Task: estimate the DFT (PBE) result for NiAs-type SnCu (10-10) [P6_3/mmc, No. 194] (3.6-Å-thick slab).
Answer: work function φ 4.28 eV

Q: What does MACE-MPA-0 (machine-learned potential) give for Si3Ge2Sn [P3m1] (remark: without LO-TO splitting)?
A: The top zone-centre optical mode is 371 1/cm.

Q: What does DFT (PBEsol) give for rhombohedral AlIn3Sb3N [R3m, No. 160]?
A: The mixing energy relative to In4Sb3N and Al4Sb3N in the P-43m structure is -20.90 meV atom⁻¹.

Q: What does DFT (PBEsol) give for a neutral N-on-Al antisite in Al3GaN4 [Pm-3m] (32-atom cell, from the pure elements)?
A: The formation enthalpy is 8.76 eV.

Q: What does PET-OMat-S+D3(BJ) (machine-learned potential) give for vanadium-site Mo (Mo_V) in tetragonal Li2CuVS4 [P-42m, No. 111] (1 in every 4 substituted)?
A: The energy of substitution is 1.38 eV.

Q: What does DFT-LDA give for cubic NbCoPb [F-43m, No. 216]?
A: The calculated direct band gap is 1.290 eV.

When RuGe (B20 cubic, P213) is measured, the band gap is 0.15 eV (ceramic, electrical resistivity).
Task: estimate the r2SCAN+rVV10 result for cubic RuGe [Pm-3m, No. 221].
Answer: calculated Eg 0.00 eV

Task: estimate the r2SCAN meta-GGA result for a neutral missing O atom (V_O) (site 4 of 8) in monoclinic MgZn3O4 [Cm, No. 8] (32-atom supercell, referenced to the pure elements) (remark: doubtful: it includes the strain energy of another functional's geometry).
Answer: formation enthalpy 4.88 eV

Q: What does DFT (PBEsol) give for orthorhombic BaFe2S3 (110) [Cmcm, No. 63] (19.8-Å-thick slab) (remark: doubtful)?
A: The mean density of states in a window of roughly ±0.2 eV centred on EF is 0.571 states/eV per atom.

Q: What does GFN1-xTB (tight binding) give for cubic ZrGeSi4N8 [F-43m, No. 216]?
A: The bulk elastic modulus is 204 GPa.

Task: estimate the r2SCAN+rVV10 result for a neutral missing S atom (V_S) (next to 4 Cd and 2 Pb) in monoclinic PbCd4S5 [C2/m, No. 12] (30-atom supercell, referenced to the pure elements).
Answer: formation enthalpy 3.06 eV

Q: What does BLYP+D3 give for Ge substituting for In (site 2 of 2) in In2GaP3 [P3m1] (1 in 8) (remark: doubtful: it includes the strain energy of another functional's geometry)?
A: The energy of substitution is 0.87 eV.

In the lab, Mo0.5W0.5Se2 (monolayer, P63/mmc) shows an optical gap of 1.63 eV (monolayer, 12 K, photoluminescence).
Q: What does HSE03 give for a neutral Se-on-Mo antisite defect (Se_Mo) in hexagonal WMoSe4 [P-6m2, No. 187] (24-atom supercell)?
A: The calculated max. energy gap near EF is 0.336 eV and the calculated HOMO-LUMO gap is 0.000 eV.

Q: What does DFT (PBE) give for tetragonal SrAgCoAs2 (100) [P4/nmm, No. 129] (8.7-Å-thick slab)?
A: The calculated Eg is 0.00 eV.

Task: estimate the LAK result for a sheet of Bi3Sb3Se5S4 (remark: doubtful).
Answer: IP 5.83 eV

Task: estimate the rev-vdW-DF2 result for a two-dimensional crystal of monoclinic Ge2SSe [P2_1/m, No. 11] (1-layer-thick film).
Answer: average nearest-neighbor distance 2.468 Å, thickness d from the bottommost to the topmost atom 2.502 Å, unit-cell edge length a 3.837 Å and cell length b 4.264 Å

Task: estimate the DFT-LDA result for Te-site Bi (Bi_Te) in hexagonal WHfSe2Te2 [P-6m2, No. 187] (1 in every 8 substituted) (remark: doubtful: the cells may differ in a second way, such as a distortion that only some of them made, so their differences needn't come from the stated change).
Answer: mean density of states in a window of roughly ±0.4 eV centred on EF 0.461 states/eV per atom

Task: estimate the PBE+D3 result for a neutral Li vacancy in Na2Li2Ba3SrH12 [P-4m2] (40-atom cell, from the pure elements) (remark: doubtful: it includes the strain energy of another functional's geometry).
Answer: formation enthalpy 3.79 eV

Q: What does DFT (PBE) give for a neutral lattice vacancy (V_Li) (site 2 of 2) in Sm-type elemental lithium (48-atom supercell, referenced to the pure elements) (remark: doubtful: it includes the strain energy of another functional's geometry)?
A: The formation enthalpy is 0.67 eV.

In experiments on bulk TiO2 (rutile, P42/mnm), the smallest direct gap is 3.2 eV.
Task: estimate the r2SCAN+rVV10 result for the (110) surface of rutile TiO2 [P42/mnm] (12.9 Å film).
Answer: calculated direct band gap 2.478 eV

Task: estimate the r2SCAN meta-GGA result for Se-site Sb (Sb_Se) in hexagonal WMoSe2Te2 [P-6m2, No. 187] (doped with 25% antimony) (remark: doubtful: the moment doesn't fit the electron count, so bands are partly filled on this k-mesh).
Answer: calculated HOMO-LUMO gap 0.000 eV

Q: What does MACE-MPA-0 (machine-learned potential) give for trigonal In3NPAs [P3m1, No. 156]?
A: The elastic modulus C44 is 21.27 GPa.

Q: What does DFT (PBEsol) give for monoclinic HfZrGeSiO8 [Pm, No. 6]?
A: The mean atomic volume is 10.6 Å³/atom.

Q: What does DFT (PBE) give for Cu3Au-type VIr3 (111) (6.6-Å-thick slab)?
A: The work function φ is 5.12 eV.

Q: What does PET-MAD-S 1.6 (machine-learned potential) give for monoclinic Hf2ZrWC4 [C2/m, No. 12] (remark: without LO-TO splitting)?
A: The top zone-centre optical mode is 670 1/cm.

Task: estimate the DFT (PBEsol) result for Li8H6O6BrCl [Pm].
Answer: conduction-band effective mass 0.54 m0

Task: estimate the DFT (PBEsol) result for a neutral missing Mg atom (V_Mg) (site 2 of 2) in rhombohedral Mg3ZnO4 [R-3m, No. 166] (32-atom supercell).
Answer: mean radial displacement of the defect's first coordination shell (positive outward) 0.110 Å and largest displacement of a host atom 0.110 Å

Q: What does PET-OMAD-S (machine-learned potential) give for monoclinic InSn (010) [C2/m, No. 12] (8.5-Å-thick slab) (remark: doubtful)?
A: The surface formation energy is 0.48 J/m².

Q: What does RPBE give for antifluorite dilithium selenide (110) (4.3-Å-thick slab)?
A: The IP is 4.83 eV.

Task: estimate the SevenNet-0+D3(BJ) (machine-learned potential) result for SnGeO4 [Pmmm].
Answer: heat of formation -1.71 eV/atom

Task: estimate the r2SCAN meta-GGA result for orthorhombic GeSiO4 (100) [Cmmm, No. 65] (9.2-Å-thick slab).
Answer: IP 8.16 eV

Q: What does DFT (PBEsol) give for N substituting for S (site 1 of 3) in In4SeS3 [Pm] (1 in 12)?
A: The energy of substitution is 2.79 eV.